Computed values

Cu<sub>2</sub>AgCo<sub>2</sub> (R-3m) was studied in PBEsol, where its heat of formation equals 0.28 eV per atom.
Al<sub>6</sub>Zn<sub>2</sub>HfLu<sub>3</sub> (R3m) was studied in PET-OMat-S (machine-learned potential), where its heat of formation equals -0.44 eV per atom.
Within PBEsol, NiVSb (P6<sub>3</sub>/mmc) is found to have a heat of formation of -0.13 eV per atom.
Within PBEsol, In<sub>2</sub>La<sub>2</sub>Ge<sub>2</sub>O (I4/mmm) is found to have a heat of formation of -0.86 eV per atom.
Ag<sub>2</sub>SbAlTe<sub>4</sub> (C2) was studied in PET-OMat-S (machine-learned potential), where its heat of formation equals -0.17 eV per atom.
ordered PbS<sub>0.25</sub>Se<sub>0.5</sub>Te<sub>0.25</sub> (P4/mmm) was studied in MACE-MPA-0 (machine-learned potential), where its heat of formation equals -0.51 eV per atom.
Within PET-OMAD-S (machine-learned potential), LaAg<sub>2</sub>NaP<sub>2</sub> (P-3m1) is found to have a heat of formation of -0.67 eV per atom.
Within r2SCAN+D3(BJ), MgSbTe2I (C2/m) (remark: doubtful: it includes the strain energy of another functional's geometry) is found to have a heat of formation of -0.69 eV per atom.
Within LDA, CaMgZn2Al2 (P-3m1) (remark: doubtful: it includes the strain energy of another functional's geometry) is found to have a heat of formation of -0.18 eV per atom.
Within HSE06, Al<sub>3</sub>Rh<sub>2</sub> (I4/mmm) (remark: doubtful: it includes the strain energy of another functional's geometry) is found to have a heat of formation of -1.08 eV per atom.
W<sub>7</sub>Ta (P4/mmm) was studied in r²SCAN, where its heat of formation equals -0.06 eV per atom.
Within HSE06, Mg<sub>2</sub>SbPO<sub>6</sub> (Cmcm) (remark: doubtful: it includes the strain energy of another functional's geometry) is found to have a heat of formation of -2.44 eV per atom.
Bi<sub>2</sub>LaLi<sub>2</sub>Na (P-3m1) was studied in PBEsol, where its heat of formation equals -0.73 eV per atom.
Pt<sub>2</sub>V (I4<sub>1</sub>/amd) was studied in OFR2 (remark: doubtful: it includes the strain energy of another functional's geometry), where its heat of formation equals -0.50 eV per atom. As measured, Pt2V (Immm) has a formation enthalpy of -111.6 kJ/mol (direct synthesis calorimetry at 1473 K).
Within PET-MAD-S 1.6 (machine-learned potential), Sb<sub>4</sub>GaP<sub>3</sub>As<sub>2</sub> (Cm) is found to have a heat of formation of 0.05 eV per atom.
Within HSE06, CsFr<sub>3</sub>BrCl<sub>3</sub> (Amm2) is found to have a heat of formation of -1.98 eV per atom.